At the the RPA on the bulk modulus (on r2SCAN's orbitals) level, Sc2TiO5 [Cmcm] shows a bulk modulus by the RPA of 177 GPa.
According to the RPA on the bulk modulus (on r2SCAN's orbitals), TaV5C4 [C2/m] has a bulk modulus by the RPA of 238 GPa.
According to the RPA on the bulk modulus (on r2SCAN's orbitals), Ti6O [P-31c] has a bulk modulus by the RPA of 136 GPa.
According to the RPA on the bulk modulus (on r2SCAN's orbitals), Au2TiAl [Fm-3m] has a bulk modulus by the RPA of 148 GPa.
According to the RPA on the bulk modulus (on r2SCAN's orbitals), Y3Ni4As4 [Immm] has a bulk modulus by the RPA of 124.9 GPa.
At the the RPA on the bulk modulus (on r2SCAN's orbitals) level, CuMgInTe3 [Cm] shows a bulk modulus by the RPA of 47.1 GPa.
According to the RPA on the bulk modulus (on r2SCAN's orbitals), FeSi-type RuGe has a bulk modulus by the RPA of 191 GPa.
According to the RPA on the bulk modulus (on r2SCAN's orbitals), BiSc2O2 [I4/mmm] has a bulk modulus by the RPA of 88 GPa.
Measurements on YVO4 (I41/a) find a bulk modulus of 138 GPa (powder, high-pressure XRD). According to the RPA on the bulk modulus (on r2SCAN's orbitals), scheelite-type yttrium vanadate has a bulk modulus by the RPA of 157 GPa.
At the the RPA on the bulk modulus (on r2SCAN's orbitals) level, stannite-type CZGSe shows a bulk modulus by the RPA of 70.3 GPa.
At the the RPA on the bulk modulus (on r2SCAN's orbitals) level, In2AsP [P-4m2] shows a bulk modulus by the RPA of 65.1 GPa.
At the the RPA on the bulk modulus (on r2SCAN's orbitals) level, zirconium tin carbide MAX phase [P6_3/mmc] shows a bulk modulus by the RPA of 143 GPa.
Experimentally, MgGeO3 (R-3) has a bulk modulus of 195 GPa (ilmenite). According to the RPA on the bulk modulus (on r2SCAN's orbitals), ilmenite-type magnesium metagermanate [R-3] has a bulk modulus by the RPA of 193 GPa.
In experiments on Ti2GaN (P63/mmc), the bulk modulus is 189 GPa (anvil cell compression). According to the RPA on the bulk modulus (on r2SCAN's orbitals), Ti2GaN MAX phase has a bulk modulus by the RPA of 171.3 GPa.
According to the RPA on the bulk modulus (on r2SCAN's orbitals), ordered Sn0.75Ge0.25 [P-4m2] has a bulk modulus by the RPA of 51.8 GPa.
At the the RPA on the bulk modulus (on r2SCAN's orbitals) level, rock-salt dysprosium monophosphide shows a bulk modulus by the RPA of 93 GPa.